Computed values

According to DFT (PBEsol), Cd3S2Se (P3m1) (-1% biaxial strain in the (10-10) plane) has a volume of 25.5 Å³/atom.
According to PBE+D3(BJ), trigonal N2 Pb1 Si1 (P3m1, trigonal) (remark: doubtful) has a static relative permittivity of 11.9.
According to PET-OMat-S (machine-learned potential), tetragonal C2 Ge1 Mn6 Zn1 (P4/mmm, tetragonal) has a c44 of 54.60 GPa.
According to DFT (PBE), tetragonal Cl1 Cu1 Mg1 N1 (I4̄m2, tetragonal) has an enthalpy of formation of -0.17 eV atom⁻¹.
According to PBEsol+D3, cubic anhydrous calcium sulfate (CaSO₄) (F4̄3m, cubic) (at a pressure of 2 GPa) has a volume of 24.3 Å³/atom. In the lab, CaSO4 (Cmcm) at ambient pressure shows a volume of 12.76 Å³/atom (diffraction).
At the DFT (PBE) level, monoclinic ordered Si₀.₅Ge₀.₅ (Pm, monoclinic) (uniaxial strain ε = +0.8% along [010]) (remark: doubtful: the gap is so narrow that the bands may be inverted) shows a harmonic mean of the directional hole effective masses of 0.141 m0.
At the DFT (PBE) level, ZrNbCN (P4mm) (-3% biaxial strain in the (001) plane) shows a volume of 11.2 Å³/atom.
At the PBE+D3(BJ) level, hexagonal Re1 Se1 Te1 (P6₃mc, hexagonal) shows a DOS within ~0.2 eV of E_F of 0.819 states/eV per atom, a polycrystalline shear modulus in the Voigt-Reuss-Hill approximation of 30.12 GPa, a modulus of elasticity (Hill average) of 73.89 GPa, a c11 of 96.11 GPa, a c12 of 9.89 GPa and a c13 of 31.79 GPa.
According to MACE-MPA-0 (machine-learned potential), Ga2AlP2As (P3m1) (+1% uniaxial strain along [1-100]) has a volume of 21.8 Å³/atom.
According to r2SCAN meta-GGA, monoclinic O9 Pb3 Ti2 Zr1 (Pm, monoclinic) has a shortest bond length from Zr to its first coordination sphere of 1.966 angstrom and a maximum first-shell Zr–neighbour separation r_max of 2.413 angstrom.
According to MACE-MPA-0 (machine-learned potential), cubic ordered Sr₀.₅Ca₀.₅NbO₃ (Fm3̄m, cubic) has a lowest ω_opt(Γ) (< 0 if imaginary) of -180.4 cm⁻¹.
At the r2SCAN meta-GGA level, SnHgSe2 (R-3m) shows a volume of 25.2 Å³/atom.
At the PBE+U level, orthorhombic Al14 Eu1 La3 Rh2 (Imm2, orthorhombic) shows a total magnetic moment per atom of 0.35 μ_B/atom.
According to DFT (PBE), tetragonal TlInTe2 (I4/mcm) (+1.5% shear strain between [100] and [001]) has a conduction-band effective mass of 0.17 m0.
At the SevenNet-l3i5 (machine-learned potential) level, LaTi2BiO6 (R32) (remark: without LO-TO splitting) shows a maximum zone-center phonon frequency (no LO-TO splitting) of 599 cm⁻¹.
At the DFT (PBEsol) level, cubic Hf1 Pt1 Si1 (F4̄3m, cubic) shows a lowest ω_opt(Γ) (< 0 if imaginary) of 184.6 cm⁻¹, a ⟨ε_∞⟩ of 15.28, a directionally averaged long-wavelength refractive index of 3.909 and a birefringence Δn (n_e − n_o) of 0.000.